According to r²SCAN, TiPdNi₂Ge₂ [No. 99] has a total magnetic moment per atom of 0.24 μB/atom.

According to GGA-PBEsol, Pb₂FeNbO₆ [No. 225] (+2.4% [110] uniaxial strain, lateral dimensions fixed) (remark: not the ground state) has a total magnetic moment per atom of 0.49 μB/atom.

At the GGA-PBEsol level, Pt₅CoAl₄ [No. 123] shows a total magnetic moment per atom of 0.19 μB/atom.

According to r²SCAN, Os₃Ge [No. 221] has a total magnetic moment per atom of 0.56 μB/atom.

According to GGA-PBEsol, FeZn₆ [No. 225] has a total magnetic moment per atom of 0.14 μB/atom.

According to DD-PBE0, KCdCrBr₆ [No. 149] ((0001) plane strained biaxially by -1%) has a total magnetic moment per atom of 0.33 μB/atom.

According to GGA-PBEsol, FePt3Pd12 [P4/mmm] (at 5 GPa) has a total magnetic moment per atom of 0.34 μB/atom.

At the GGA-PBEsol level, InGaCrAlO6 [R3] (spins up-up-down) shows a total magnetic moment per atom of 0.10 μB/atom.

According to r²SCAN, Fe₅Si [No. 189] (fixed Ni₅Si cell) has a total magnetic moment per atom of 1.98 μB/atom.

At the r²SCAN level, FeNi₄PdSb [No. 123] shows a total magnetic moment per atom of 0.00 μB/atom.

At the AM05 level, CaLaFe4Ge4 [P4/mmm] shows a total magnetic moment per atom of 0.90 μB/atom.

At the r2SCAN+rVV10 level, MnGeF4 [R-3m] shows a total magnetic moment per atom of 0.83 μB/atom.

According to GGA-PBEsol, BaCrS2 [P4/nmm] (-1.5% biaxial strain in the (001) plane) has a total magnetic moment per atom of 0.98 μB/atom.

At the LDA+SOC level, Zr₂FeAl₃ [No. 194] (remark: not the ground state; doubtful) shows a total magnetic moment per atom of 0.00 μB/atom.

At the SCAN level, CsCrTe₂ [No. 160] (pressurized to 1 GPa) shows a total magnetic moment per atom of 0.75 μB/atom.

According to rVV10, Re₃VS₆Se₂ [No. 156] has a total magnetic moment per atom of 0.14 μB/atom.

At the GGA-PBEsol level, Y₂Co₆Al₃B [No. 187] (uniaxial strain ε = -2% along [0001]) (remark: doubtful) shows a total magnetic moment per atom of 0.00 μB/atom.

At the OFR2 level, CrTe₂ [No. 58] ((001) plane strained biaxially by +0.5%) (remark: not the ground state) shows a total magnetic moment per atom of 0.00 μB/atom. Measurements on unstrained CrTe2 (P-3m1) find a saturation moment per atom of 0.7 μB (magnetisation).

According to SCAN+rVV10, RuNi2Pt2Pd [P4/mmm] (+1% biaxial strain in the (001) plane) has a total magnetic moment per atom of 0.31 μB/atom.

At the mTASK level, MgMnH₆ [No. 149] (remark: not the ground state) shows a total magnetic moment per atom of 0.38 μB/atom.

According to LDA, a two-dimensional structure of PuI₃ has a total magnetic moment per atom of 1.25 μB/atom.

At the GGA-PBEsol level, BaCaMnO4 [I4mm] shows a total magnetic moment per atom of 0.00 μB/atom.

According to HSE, Rh₃CoCu₆Al₂ [No. 8] has a total magnetic moment per atom of 0.25 μB/atom.

At the optB88-vdW level, Ba₂LaRuO₆ [No. 2] shows a total magnetic moment per atom of 0.30 μB/atom.